Within r2SCAN, FeCo2B [Pnma] (+2.4% biaxial strain in the (010) plane) is found to have a volume of 9.8 Å³ per atom.

Within PBEsol, orthorhombic YLu2Sc3Pd6 [Immm] (-0.5% uniaxial strain along [001]) is found to have a density of states within about 0.4 eV of the Fermi level of 0.661 states/eV per atom, an energy relative to the unstrained cell of 0.156 meV/atom and a uniaxial stress, positive in tension of -0.541 GPa.

Within r2SCAN+D3(BJ), orthorhombic YCl3 [Pmmn] is found to have a calculated band gap of 3.92 eV.

trigonal NiCu2 [P-3m1] was studied in BLYP+SOC, where its density of states within about 0.2 eV of the Fermi level equals 0.580 states/eV per atom.

Within PBEsol, tetragonal Pd3FePt4 [P4/mmm] (remark: without LO-TO splitting) is found to have a highest zone-center phonon frequency of 262 cm⁻¹.

Within PBEsol, Ba3Ta2CrO9 [P-3m1] is found to have a density of states within about 0.4 eV of the Fermi level of 0.132 states/eV per atom, a spin polarisation near the Fermi level of -78.51 %, a shear modulus (Hill average) of 105.0 GPa, a Young's modulus (Hill average) of 263.0 GPa, an elastic constant C11 of 313.6 GPa and an elastic constant C12 of 105.9 GPa.

hexagonal Zr4HfSiN2 [P-6m2] (+1.2% biaxial strain in the (0001) plane) was studied in r2SCAN+SOC, where its density of states within about 0.2 eV of the Fermi level equals 0.589 states/eV per atom, its energy relative to the unstrained cell equals 4.300 meV/atom and its mean in-plane stress, positive in tension equals 3.356 GPa.

Within r2SCAN, tetragonal Pd2AuIn [P42/mmc] is found to have a volume of 16.8 Å³ per atom.

Rh8Au [I4/mmm] (-2% biaxial strain in the (001) plane) was studied in GFN1-xTB (tight binding), where its energy relative to the unstrained cell equals 9.313 meV/atom and its mean in-plane stress, positive in tension equals -5.659 GPa.

Within r2SCAN, rhombohedral AuInSe2 [R-3m] is found to have a bulk modulus of 55 GPa.

Within HSE06, tetragonal TaAg2Al5 [I4/mmm] is found to have a density of states within about 0.2 eV of the Fermi level of 0.268 states/eV per atom, a shear modulus (Hill average) of 60.01 GPa, a Young's modulus (Hill average) of 149.8 GPa, an elastic constant C11 of 183.7 GPa, an elastic constant C12 of 95.97 GPa and an elastic constant C13 of 59.96 GPa.

full-Heusler Co2MnGa (-2.4% uniaxial strain along [110]) was studied in MACE-MPA-0 (machine-learned potential), where its energy relative to the unstrained cell equals 5.038 meV/atom and its uniaxial stress, positive in tension equals -5.468 GPa.

Within PBEsol, hexagonal BaPd3Ni2 [P6/mmm] is found to have an elastic constant C33 of 217.5 GPa, an elastic constant C44 of 61.45 GPa, a Poisson's ratio (Hill average) of 0.322, a longitudinal speed of sound in a polycrystal of 4.528 km/s, a transverse speed of sound in a polycrystal of 2.318 km/s and an elastic Debye temperature of 300.4 K.

Within PBEsol+D3, rhombohedral LaAlS3 [R-3c] (remark: without LO-TO splitting) is found to have a highest zone-center phonon frequency of 404 cm⁻¹.

Experiment gives YSe (Fm-3m) a volume of 23.76 Å³/atom (diffraction). Within LDA, rock-salt YSe [Fm-3m] is found to have a volume of 22.3 Å³ per atom.

trigonal CoPtNi [P3m1] was studied in WC, where its density of states within about 0.2 eV of the Fermi level equals 1.155 states/eV per atom, its mean Fermi velocity equals 3.304 10⁵ m/s, its spin polarisation near the Fermi level equals -69.71 % and its largest spin moment on one atom equals 1.845 μB.